First-principles data

DFT-PBEsol gives wurtzite aluminium arsenide in P6₃mc (+1% uniaxial deformation along [0001]) a volume of 23.1 Å³ per atom. Experiment gives unstrained AlAs (F-43m) a volume of 22.67 Å³/atom (diffraction). r2SCAN+D4 gives AuCsO in I4/mmm a volume of 26.6 Å³ per atom. Experimentally, it has a volume of 26.54 Å³/atom (diffraction). DFT-r2SCAN predicts that ordered In₀.₂₅Ga₀.₁₂₅Al₀.₆₂₅N in Cm has a volume of 11.7 Å³ per atom. DFT-r2SCAN gives RhCaN in P4₂/mmc a volume of 16.3 Å³ per atom. DFT-r2SCAN predicts that Pt₂NiGe₂ in P4/mbm (under 5 GPa pressure) has a volume of 14.5 Å³ per atom. DFT-PBEsol gives VTaSi₆C₈ in Pm (+3% uniaxial deformation along [100]) a volume of 11.1 Å³ per atom. DFT-r2SCAN gives Ni₄MoTi₃ in R3̄m a volume of 13.3 Å³ per atom. DFT-HSE06 gives Sr6AsP2At3 in C2/m (C2/m order with 33% unlike pairs) a volume of 36.5 Å³ per atom. PET-OMat-S (machine-learned potential) gives AlCuTi₄ in P4/mmm a volume of 16.1 Å³ per atom. PET-OMat-S (machine-learned potential) predicts that Cd₃SnSe₄ in Fmmm has a volume of 24.6 Å³ per atom. MS-PBEl gives indium(II) sulfide in F4̄3m (under 1.5 GPa pressure) a volume of 30.3 Å³ per atom. Experiment gives InS (Pnnm) at ambient pressure a volume of 23.29 Å³/atom (diffraction). DFT-r2SCAN gives BaCuZnGe2 in I-4m2 a volume of 20.7 Å³ per atom. DFT-PBEsol gives Mg₆FeGe₂ in P6̄2m (biaxially strained by -1.5% in the (112̄0) plane) a volume of 17.9 Å³ per atom. DFT-PBEsol gives Cr₅B₃ in I4/mcm a volume of 8.9 Å³ per atom. Experimentally, it has a volume of 9.91 Å³/atom (diffraction). DFT-r2SCAN gives VTaMoMn in P42/mmc (remark: doubtful: a missing or small moment may come from starting with too little spin, or none) a volume of 14.4 Å³ per atom. DFT-r2SCAN gives TlU₂Se₆ in Immm (biaxially strained by +2.4% in the (001) plane) (remark: doubtful) a volume of 28.4 Å³ per atom. When unstrained TlU2Se6 (Immm) is measured, the volume is 26.97 Å³/atom (100 K, diffraction).